Na3VF6 [C2/m] / r²SCAN+U / calculated E_g^dir: 1.75 eV
Sc2Al3C3N [P63/mmc, No. 194] / DFT-r2SCAN / calculated E_g^dir: 1.53 eV
CuInSnS4 thiospinel [Imma, No. 74] / DFT-HSE06 / calculated E_g^dir: 1.59 eV / ρ_calc: 4.82 g/cm^3 / E_hull (compound itself excluded from the hull): 3 meV atom⁻¹ [measured: CuInSnS4 (cubic, Fd-3m): density 4.86 g/cm³ (direct density measurement); CuInSnS4 (I-4): band gap 1.4 eV (nanostructure, UV-vis absorption)]
YAgO2 [R-3m] / DFT-HSE06 / calculated E_g^dir: 4.36 eV / ρ_calc: 5.75 g/cm^3 / E_hull (compound itself excluded from the hull): -20 meV atom⁻¹
MgZnP [P-3m1] / DFT-HSE06 / calculated E_g^dir: 0.79 eV
KTi2Ni3Bi3 [Imm2, No. 44] / DFT-HSE06 / calculated E_g^dir: 1.04 eV
NaPt2Se3 [P63mc] / DFT-HSE06 / calculated E_g^dir: 1.75 eV / ρ_calc: 7.76 g/cm^3 / E_hull (compound itself excluded from the hull): -36 meV atom⁻¹
MgAlSbTe [R3m] / DFT-HSE06 / calculated E_g^dir: 2.15 eV
RhO(OH) [Pmn21] / DFT-HSE06 / calculated E_g^dir: 3.20 eV
AgTaO3 [R-3c, No. 167] / DFT-HSE06 / calculated E_g^dir: 3.54 eV / calculated band gap with SOC: 3.40 eV
AlSCl [Pmn21] / DFT-HSE06 / calculated E_g^dir: 4.94 eV
RbK2Bi [P63/mmc, No. 194] / DFT-HSE06 / calculated E_g^dir: 0.39 eV
α-RuP4 [P21/c, No. 14] / DFT-HSE06 / calculated E_g^dir: 1.61 eV [measured: band gap 0.38 eV (r, CdP4 type, powder, 300 to 500 K, thermal gap, twice the resistivity activation energy, resistivity vs temperature)]
wurtzite Ge0.5Si0.5 / DFT-HSE06 / calculated E_g^dir: 1.12 eV
BaTiO3 [Pnma, No. 62] / DFT-r2SCAN / calculated E_g^dir: 2.55 eV [measured: BaTiO3 (P4mm): smallest direct gap 3.05 eV (298 K, optical absorption)]
ordered CuTe0.5S1.5 [Cc, No. 9] / r²SCAN+rVV10 / calculated E_g^dir: 1.03 eV
zinc-blende GaP [F-43m, No. 216] / DFT-HSE06 / calculated E_g^dir: 2.79 eV [measured: smallest direct gap 2.8 eV (zincblende, Γ15v to Γ1c)]
NaGeTaO5 [C2/c] / DFT-r2SCAN / calculated E_g^dir: 4.06 eV
Ac2PtO2 [I4/mmm, No. 139] / DFT-HSE06 / calculated E_g^dir: 1.86 eV / ρ_calc: 10.25 g/cm^3 / E_hull (compound itself excluded from the hull): 73 meV atom⁻¹
ilmenite TiSnO3 / DFT-HSE06 / calculated E_g^dir: 2.65 eV
CaCeV2O8 [I-4m2, No. 119] / DFT-HSE06 / calculated E_g^dir: 3.30 eV
Na2LiNbS4 [I-4, No. 82] / DFT-HSE06 / calculated E_g^dir: 3.55 eV
KCu2GaS3 [Ama2, No. 40] / DFT-HSE06 / calculated E_g^dir: 1.21 eV
Ba2SrBiN [Amm2, No. 38] / DFT-HSE06 / calculated E_g^dir: 0.27 eV